{"compound": "AgAsCO", "space_group": "P21/m", "method": "r2SCAN+D3(BJ)", "volume per atom [Å^3/atom]": 20.4}
{"compound": "ScSbS", "space_group": "P4/nmm", "method": "vdW-DF-cx", "volume per atom [Å^3/atom]": 21.9}
{"compound": "H8N2IBr", "space_group": "P4mm", "method": "r2SCAN+D3(BJ)", "volume per atom [Å^3/atom]": 12.3}
{"compound": "CdN6", "space_group": "C2", "method": "r2SCAN+SOC", "volume per atom [Å^3/atom]": 14.3}
{"compound": "Ti4CoAg", "space_group": "P4/mmm", "method": "EAM (force field)", "remark": "doubtful: it relaxed to a cell whose proportions differ from the given one's by over 8%", "volume per atom [Å^3/atom]": 16.6}
{"compound": "Ti6O", "space_group": "P-31m", "method": "PBEsol", "volume per atom [Å^3/atom]": 14.8, "lab value": "volume = 15.43 Å³/atom (diffraction)"}
{"compound": "Zn4Nb3Hf", "space_group": "I4/mmm", "method": "HSE06", "volume per atom [Å^3/atom]": 16.5}
{"compound": "Cs2H2FCl3", "space_group": "Fmm2", "system": "-2.4% axial strain in the [100] direction", "method": "AM05", "volume per atom [Å^3/atom]": 28.7}
{"compound": "GeSiO4", "space_group": "Cmmm", "system": "6 GPa", "method": "PET-OMat-S (machine-learned potential)", "volume per atom [Å^3/atom]": 8.7}
{"compound": "AlIn2P3", "space_group": "P-3m1", "system": "biaxially strained by -3% in the (0001) plane", "method": "r²SCAN", "volume per atom [Å^3/atom]": 18.5}
{"compound": "MnHg5Se2Te4", "space_group": "P3m1", "method": "PBEsol", "remark": "not the ground state", "volume per atom [Å^3/atom]": 31.8}
{"compound": "ZnSr", "space_group": "Cmcm", "method": "HSE06", "volume per atom [Å^3/atom]": 32.9}
{"compound": "L12 SnNi3", "space_group": "Pm-3m", "method": "LDA", "volume per atom [Å^3/atom]": 12.1, "lab value": "volume = 13.03 Å³/atom (diffraction)"}
{"compound": "CdMgSeTe", "space_group": "R3m", "system": "3 GPa", "method": "MS0", "volume per atom [Å^3/atom]": 28.8}
{"compound": "ZrGeO4", "space_group": "Cmmm", "method": "r²SCAN", "volume per atom [Å^3/atom]": 11.1, "lab value": "ZrGeO4 (I41/a): volume = 10.41 Å³/atom (diffraction)"}
{"compound": "AgKCsSb", "space_group": "P21/m", "system": "biaxially strained by -3.6% in the (001) plane", "method": "r²SCAN", "volume per atom [Å^3/atom]": 37.3}
{"compound": "Cd2SeTe", "space_group": "P3m1", "method": "HSE06", "volume per atom [Å^3/atom]": 32.1}
{"compound": "Cd2BaF6", "space_group": "Immm", "method": "r²SCAN", "volume per atom [Å^3/atom]": 15.1}
{"compound": "Ni7Mn", "space_group": "Fm-3m", "system": "biaxially strained by -1.5% in the (001) plane", "method": "r2SCAN+rVV10", "volume per atom [Å^3/atom]": 10.6}
{"compound": "Cd2GeTe4", "space_group": "I-4", "method": "r²SCAN", "volume per atom [Å^3/atom]": 33.8}
{"compound": "AlAsSiSe", "space_group": "P3m1", "method": "PET-OMat-S+D3(BJ) (machine-learned potential)", "volume per atom [Å^3/atom]": 23.2}
{"compound": "Cr2Ti2C3", "space_group": "C2/m", "method": "HISS", "volume per atom [Å^3/atom]": 10.0}
{"compound": "L12 Mn3Ge", "space_group": "Pm-3m", "system": "+1.2% axial strain in the [001] direction", "method": "HSE06", "remark": "doubtful", "volume per atom [Å^3/atom]": 16.9}
{"compound": "AlCaSr2", "space_group": "P4mm", "method": "PBEsol", "volume per atom [Å^3/atom]": 37.7}
{"compound": "ScHf3P4", "space_group": "P3m1", "method": "TM", "volume per atom [Å^3/atom]": 17.8}
{"compound": "GaAgTi2", "space_group": "Fm-3m", "method": "r2SCAN+rVV10", "volume per atom [Å^3/atom]": 16.3}
{"compound": "As2Se3", "space_group": "C2/m", "system": "+3% axial strain in the [100] direction", "method": "r2SCAN+D3(BJ)", "volume per atom [Å^3/atom]": 24.6, "lab value": "unstrained As2Se3 (C2/m): volume = 23.13 Å³/atom (diffraction)"}
{"compound": "MgZnO2", "space_group": "P3m1", "system": "+1% biaxial strain in the (0001) plane", "method": "r²SCAN", "volume per atom [Å^3/atom]": 11.9}
{"compound": "C49 ZrSi2", "method": "r2SCAN+SOC", "volume per atom [Å^3/atom]": 16.7, "lab value": "volume = 16.71 Å³/atom (diffraction)"}
{"compound": "Cu2AgAsTe4", "space_group": "I-42m", "method": "rev-vdW-DF2", "volume per atom [Å^3/atom]": 29.3}
{"compound": "Hg4MgS4Se", "space_group": "R3m", "system": "biaxially strained by -1.6% in the (0001) plane", "method": "CHGNet 0.3.0 (machine-learned potential)", "volume per atom [Å^3/atom]": 26.7}
{"compound": "Fe2Sr3O5", "space_group": "Immm", "system": "6 GPa", "method": "r²SCAN", "volume per atom [Å^3/atom]": 13.6}